Computed values

HSE06 hybrid DFT run on tetragonal Ti₄Ag₃Hg in I4/mmm finished: calculated band gap = 0.0 eV
evGW0@r2SCAN run on rhombohedral Ba₃Y₄O₉ in R-3 finished: calculated band gap = 5.0 eV; vs experiment: Ba3Y4O9 (R3): band gap = 5.59 eV (powder, diffuse reflectance)
DFT-LDA run on orthorhombic TiSi₃C₄ in Amm2, under uniaxial strain of +1.5% in the [010] direction finished: calculated band gap = 1.3 eV
DFT (PBEsol) run on tetragonal La₂NiZnB in P4/mmm finished: volume per atom = 22 Å³ per atom
PET-OMAD-S (machine-learned potential) run on rhombohedral ordered Si₀.₅Ge₀.₁₂₅Sn₀.₃₇₅ in R3m finished: formation enthalpy = 0.2 eV atom⁻¹
r2SCAN meta-GGA run on tetragonal Zn₄SSe₂Te in I-42m finished: calculated density = 5.176 g cm⁻³, average nearest-neighbor distance = 2.413 Å, a = 5.710 Å, c-axis lattice parameter = 11.39 Å, mean distance between the zinc site and the 4 closest atoms = 2.474 Å
rev-vdW-DF2 run on orthorhombic P (elemental phosphorus) in Amm2, -2% isotropic strain within the (001) plane finished: calculated band gap = 0.3 eV; vs experiment: unstrained P (black phosphorus): band gap = 0.31 eV (direct, bulk)
r2SCAN+D3(BJ) run on rhombohedral ScAs₃Se₆ in R3m, constrained to the ScSb₃Se₆ lattice finished: minimum optical phonon frequency ω_min at the Γ point (imaginary modes negative) = -95.06 cm-1
HSEsol+SOC run on rhombohedral Mg₂In₃GaO₈ in R-3m, -3.6% isotropic strain within the (11-20) plane finished: calculated direct gap Eg,dir = 3.680 eV
HSE06 hybrid DFT run on monoclinic AuGeTe₄ in C2/m finished: elastic-constant Debye temperature TD = 161.6 K
DFT (PBEsol) run on monoclinic Zn₂PbSeS₃ in Cm finished: calculated band gap = 0.2 eV
r2SCAN meta-GGA run on L10 CoPt in P4/mmm, -2.4% uniaxial strain along [110] finished: mean strain normal to the load axis = 1.582 %
SOGGA run on monoclinic SnPb₃F₄Br₄ in Cm finished: electron band mass = 0.34 m_e
DFT (PBEsol) run on orthorhombic MgCaZn₃Se₅ in Imm2 finished: volume per atom = 25 Å³ per atom
r2SCAN meta-GGA run on tetragonal BaNa₂Y in P4/mmm, constrained to the BaCa₂Y lattice finished: calculated band gap = 0.0 eV
PET-OMat-S (machine-learned potential) run on MnFeZn4 in P4/mmm, -0.8% uniaxial strain along [100] (remark: without LO-TO splitting) finished: highest-frequency Γ mode without LO–TO splitting = 232 cm-1
HSE06 hybrid DFT run on NbPd2 in Immm, -3% biaxial strain in the (100) plane, other dimensions held finished: minimum optical phonon frequency ω_min at the Γ point (imaginary modes negative) = 157.5 cm-1
rVV10 run on orthorhombic ordered Hf₃Te₁.₅Se₀.₅ in Amm2 finished: volume per atom = 25 Å³ per atom
PET-MAD-S 1.6 (machine-learned potential) run on Rb2LuSbTe4 in P2/m finished: formation enthalpy = -1.1 eV atom⁻¹
r2SCAN meta-GGA run on K2AgIrCl6 in P-3m1, +0.5% uniaxial strain along [1-100] finished: volume per atom = 28 Å³ per atom
HSE06 hybrid DFT run on orthorhombic AgGaSe₂ (silver selenogallate) in Pmn2₁ finished: D(E) averaged from about 0.2 eV below to about 0.2 eV above EF = 0.016 states/eV per atom
rMS-RPBEl run on 1T-HfTe2 in P-3m1, at 1.5 GPa finished: D(E) averaged from about 0.2 eV below to about 0.2 eV above EF = 0.277 states/eV per atom, average vF = 4.669 10⁵ m/s
HSE06+D3(BJ) run on triclinic ordered SnS₁.₅Se₀.₅ in P-1 finished: volume per atom = 23 Å³ per atom
PET-MAD-S 1.6+D3(BJ) (machine-learned potential) run on monoclinic ordered Cd₀.₅Hg₀.₅Se in Cm, -1.5% isotropic strain within the (001) plane finished: minimum optical phonon frequency ω_min at the Γ point (imaginary modes negative) = 20.05 cm-1
DFT (PBEsol) run on orthorhombic HfO₂ (hafnium(IV) oxide) in Pmn2₁ finished: calculated direct gap Eg,dir = 3.997 eV; vs experiment: HfO2 (phase not stated): smallest direct gap = 5.9 eV
HSE06+D3(BJ) run on SbTe2 in C2/m finished: calculated band gap = 0.4 eV
MS1 run on B1 scandium monoselenide, +2% isotropic strain within the (001) plane finished: D(E) averaged from about 0.2 eV below to about 0.2 eV above EF = 0.628 states/eV per atom, average vF = 6.469 10⁵ m/s, E_strained − E_unstrained = 8.932 meV atom⁻¹, avg. in-plane stress (+ = tension) = 3.836 GPa
PET-OMat-S (machine-learned potential) run on rhombohedral Ca₂Rh₃Ni in R-3m, under uniaxial strain of -2% in the [1-100] direction finished: minimum optical phonon frequency ω_min at the Γ point (imaginary modes negative) = 98.27 cm-1
r2SCAN meta-GGA run on rhombohedral ScGaO₃ in R-3c finished: volume per atom = 10 Å³ per atom
HSE06 hybrid DFT run on Hf2NbInC in P4/mmm finished: calculated band gap = 0.0 eV
r2SCAN meta-GGA run on TaNi2 in Cmmm finished: D(E) averaged from about 0.4 eV below to about 0.4 eV above EF = 1.090 states/eV per atom, highest Γ-point phonon frequency of the simulation cell = 242.1 cm-1
optB88-vdW run on trigonal HfVS₂Te₂ in P-3m1, constrained to the HfSnS₂Te₂ lattice finished: calculated band gap = 0.0 eV